crystal; symmetry; system; lab value; functional; remark; result
In2AlGaO6; R3; -; -; PBE+D3(BJ); -; hole conductivity effective mass (directional harmonic mean) 1.700 m₀
Sr2HfTiO6; Pmm2; under +4.5% shear between [010] and [100]; -; SCAN; doubtful; hole conductivity effective mass (directional harmonic mean) 1.300 m₀
InAl2F9; P4/mmm; under 3 GPa pressure; -; DFT-LDA; -; hole conductivity effective mass (directional harmonic mean) 2.723 m₀
KSrCl3; P4/mbm; -; -; RPBE+D3; doubtful; hole conductivity effective mass (directional harmonic mean) 2.116 m₀
Ta2O5; Pmm2; +2% (001) biaxial strain, out-of-plane dimension fixed; -; RPBE; -; hole conductivity effective mass (directional harmonic mean) 1.853 m₀
LaYSc2O6; Pm; -; -; SCAN; doubtful; hole conductivity effective mass (directional harmonic mean) 2.357 m₀
HfTiSi2O8; I-4m2; (001)-plane biaxial strain: -1.2%; -; DFT (PBEsol); -; hole conductivity effective mass (directional harmonic mean) 1.945 m₀
CaCd2P2; P-3m1; under 6 GPa pressure; -; PBE+D3(BJ); -; hole conductivity effective mass (directional harmonic mean) 0.201 m₀
Mg5ZnS6; C2/m; [100] axis strained uniaxially by +2%; -; WC; -; "hole conductivity effective mass (directional harmonic mean) 0.689 m₀; energy relative to the unstrained structure 2.716 meV/atom; uniaxial normal stress (compression negative) 2.481 GPa"
CdZnAl4O8; F-43m; [110] axis strained uniaxially by +3%; -; DFT-LDA; doubtful; hole conductivity effective mass (directional harmonic mean) 0.871 m₀
Pb3ZrTi2O9; P4mm; -; -; DFT (PBE); -; hole conductivity effective mass (directional harmonic mean) 0.509 m₀
Sr2ZrPbO6; Fm-3m; keeping the Ba2ZrPbO6 lattice; -; optB88-vdW; -; hole conductivity effective mass (directional harmonic mean) 1.349 m₀
Mg3Si2GeN6; P31m; -; -; r2SCAN meta-GGA; doubtful; hole conductivity effective mass (directional harmonic mean) 1.000 m₀
GaB4N5; R3m; (10-10)-plane biaxial strain: +2%; -; r2SCAN meta-GGA; -; "hole conductivity effective mass (directional harmonic mean) 0.867 m₀; energy relative to the unstrained structure 13.18 meV/atom; mean in-plane stress (negative in compression) 15.27 GPa"
InCrO3; R3c; -; InCrO3 (Pnma): ordered moment = 2.5 μB (for Cr, at 1.5 K, by neutron diffraction, on a polycrystal); WC; -; "hole conductivity effective mass (directional harmonic mean) 3.086 m₀; highest spin moment of any atom 2.411 μ_B"
MgCdZnO3; P21; +3% biaxial strain in the (001) plane, other dimensions held; -; DFT (PBEsol); doubtful: it relaxed to a cell whose proportions differ from the given one's by over 8%; "hole conductivity effective mass (directional harmonic mean) 0.630 m₀; energy relative to the unstrained structure 19.28 meV/atom; mean in-plane stress (negative in compression) 7.641 GPa"
AuInCl4; C2/m; -; -; PBEsol+D3(BJ); doubtful; hole conductivity effective mass (directional harmonic mean) 3.506 m₀
Ge3Zn5O8; Pm; -; -; DFT (PBE); doubtful; hole conductivity effective mass (directional harmonic mean) 1.654 m₀
WMoS2Se2; Pm; -4.5% biaxial strain in the (001) plane; -; GFN1-xTB (tight binding); doubtful: it relaxed to a cell whose proportions differ from the given one's by over 8%; "hole conductivity effective mass (directional harmonic mean) 1.353 m₀; energy relative to the unstrained structure 48.24 meV/atom; mean in-plane stress (negative in compression) -10.45 GPa"
ScGaAlN3; I4mm; +1.5% uniaxial strain along [110]; -; DFT (PBE); -; "hole conductivity effective mass (directional harmonic mean) 0.332 m₀; energy relative to the unstrained structure 1.620 meV/atom; uniaxial normal stress (compression negative) 3.479 GPa"
Mg4Zn3O7; R-3m; [0001] axis strained uniaxially by +0.75%; -; DFT-LDA; -; hole conductivity effective mass (directional harmonic mean) 1.178 m₀
Cd7S6Se; R3m; -; -; DFT (PBE); -; hole conductivity effective mass (directional harmonic mean) 0.367 m₀
Li5PS4Cl2; Amm2; [010] axis strained uniaxially by -0.75%; -; rev-vdW-DF2; -; "hole conductivity effective mass (directional harmonic mean) 1.330 m₀; energy relative to the unstrained structure 0.150 meV/atom; uniaxial normal stress (compression negative) -0.321 GPa"
ZrGeO4; I-4m2; -; -; PBEsol+U; doubtful; hole conductivity effective mass (directional harmonic mean) 5.958 m₀
Li5F3Cl2; R-3m; under 1.5 GPa pressure; -; DFT (PBEsol); -; hole conductivity effective mass (directional harmonic mean) 0.827 m₀
Sn2SSe; Pmn21; [001] axis strained uniaxially by +0.5%; -; vdW-DF-C09; -; hole conductivity effective mass (directional harmonic mean) 0.261 m₀
AuAlO2; R-3m; -; -; DFT (PBEsol); doubtful; hole conductivity effective mass (directional harmonic mean) 0.403 m₀
tetragonal Ruddlesden-Popper Sr3Hf2O7; -; -; -; DFT (PBEsol); -; hole conductivity effective mass (directional harmonic mean) 1.341 m₀
Sc2Ge2Te5; P-3m1; -; -; DFT-LDA; -; hole conductivity effective mass (directional harmonic mean) 0.798 m₀
6H-SiC; P63mc; +1.6% biaxial strain in the (0001) plane; SiC (6H, P63mc): hole mass = 1 m_e (p-type, Hall measurements); DFT (PBEsol); -; hole conductivity effective mass (directional harmonic mean) 0.495 m₀
open-framework Si (Si24); Cmcm; (100)-plane biaxial strain: -1.5%; unstrained Si (Fd-3m): hole mass = 0.49 m_e (300 K); GFN1-xTB (tight binding); -; "hole conductivity effective mass (directional harmonic mean) 0.449 m₀; energy relative to the unstrained structure 5.229 meV/atom; mean in-plane stress (negative in compression) -2.381 GPa"
InGaN2; Cm; (010)-plane biaxial strain: -2.25%; -; DFT (PBEsol); -; "hole conductivity effective mass (directional harmonic mean) 0.214 m₀; energy relative to the unstrained structure 12.63 meV/atom; mean in-plane stress (negative in compression) -6.583 GPa"